{"compound": "Zn2YSi2", "space_group": "P4/mmm", "method": "AM05", "density of states within about 0.4 eV of the Fermi level [states/eV per atom]": 0.334}
{"compound": "TaCu2In", "space_group": "Fm-3m", "system": "+2% biaxial strain in the (110) plane", "method": "PET-OMat-S (machine-learned potential)", "lowest optical phonon at the zone centre (negative if imaginary) [cm⁻¹]": 121.8}
{"compound": "ZrNiCdAl", "space_group": "P-6m2", "system": "on the lattice of ZrNiAuAl", "method": "r2SCAN+rVV10", "density of states within about 0.2 eV of the Fermi level [states/eV per atom]": 0.398}
{"compound": "BaAuAlGe2", "space_group": "I4mm", "method": "LDA", "calculated band gap [eV]": 0.00}
{"compound": "TaO", "space_group": "R-3m", "method": "PBEsol", "lowest optical phonon at the zone centre (negative if imaginary) [cm⁻¹]": 170.9}
{"compound": "rutile iridium(IV) oxide", "method": "HSE06", "volume [Å³/atom]": 10.4, "experiment": "volume = 10.68 Å³/atom (diffraction)"}
{"compound": "Ba3OS2", "space_group": "P-3m1", "method": "B1WC", "calculated band gap [eV]": 3.05}
{"compound": "CsNa2BiBr6", "space_group": "R3", "system": "+1.2% biaxial strain in the (0001) plane", "method": "WC", "energy relative to the unstrained cell [meV/atom]": 0.655, "mean in-plane stress, positive in tension [GPa]": 0.239}
{"compound": "BeO", "space_group": "P42/mnm", "system": "-0.5% uniaxial strain along [001]", "method": "PBEsol", "volume [Å³/atom]": 7.1, "experiment": "unstrained BeO (P42/mnm): volume = 6.97 Å³/atom (diffraction)"}
{"compound": "kesterite Ag2ZnSiS4", "system": "same cell size and shape as Ag2ZnGeS4", "method": "HSE06", "calculated band gap [eV]": 2.67, "experiment": "unstrained Ag2ZnSiS4 (Pc): optical gap = 3.28 eV (at an unstated temperature, by diffuse reflectance spectroscopy)"}
{"compound": "MgZn4SSe4", "space_group": "I-4m2", "system": "+1% uniaxial strain along [001]", "method": "r²SCAN", "energy relative to the unstrained cell [meV/atom]": 0.349, "uniaxial stress, positive in tension [GPa]": 0.498}
{"compound": "Zn2Cl3Br", "space_group": "Pmm2", "method": "HSE06+D3(BJ)", "remark": "without LO-TO splitting", "highest zone-center phonon frequency [cm-1]": 307}
{"compound": "MoFe5", "space_group": "C2/m", "method": "PBEsol", "mean distance from the Fe site to its first shell of neighbours [Å]": 2.614}
{"compound": "Rb2ThCl4IBr", "space_group": "Cm", "method": "PET-OMat-S (machine-learned potential)", "formation energy [eV/atom]": -2.12}
{"compound": "BaTa2O6 (barium metatantalate)", "space_group": "P-31m", "system": "-3% equibiaxial strain in (11-20)", "method": "r²SCAN", "static dielectric constant": 14.5, "experiment": "BaTa2O6 (phase not stated): static permittivity = 22 (film, sputtered)"}
{"compound": "SiS2 (silicon(IV) sulfide)", "space_group": "P3_221", "system": "3 GPa", "method": "HSE06", "calculated smallest direct gap [eV]": 3.474}